Calculated properties

Li2RhGa intermetallic (F-43m), biaxial ε_∥ = -3%, (001) plane by PBEsol -> volume 13 Å³/atom [measured: unstrained Li2RhGa (F-43m): volume = 13.72 Å³/atom (diffraction)]
ordered Cd0.5Zn0.5Se (P3m1) by PBE+D3 -> calculated band gap 0.7 eV [measured: Cd0.5Zn0.5Se (alloy, F-43m): band gap = 2.1 eV (experimental value quoted from Adachi's 2009 compilation)]
Y2ZrNb intermetallic (Pmm2) by PET-MAD-S 1.6 (machine-learned potential) (remark: doubtful: it relaxed to a cell whose proportions differ from the given one's by over 8%; without LO-TO splitting) -> highest zone-center phonon 173 cm-1
K3TeF (Pm-3m), +2.4% biaxial strain in the (001) plane by PBE+D3 (remark: doubtful) -> volume 30 Å³/atom
Pb2Sn8Se5Te5 (Cm), biaxial ε_∥ = -0.8%, (001) plane by LDA -> volume 28 Å³/atom
ordered Na0.5Li0.5S (P63/mmc) by RPBE -> calculated smallest direct gap 0.999 eV
B1 columbium carbide by LAK -> density of states within about 0.2 eV of the Fermi level 0.356 states/eV per atom, mean Fermi velocity 8.473 10⁵ m/s
ordered NiS0.5Te0.5 (R3m), biaxial ε_∥ = -1.2%, (0001) plane by PBE+D3(BJ) -> strain normal to the (0001) plane 1.643 %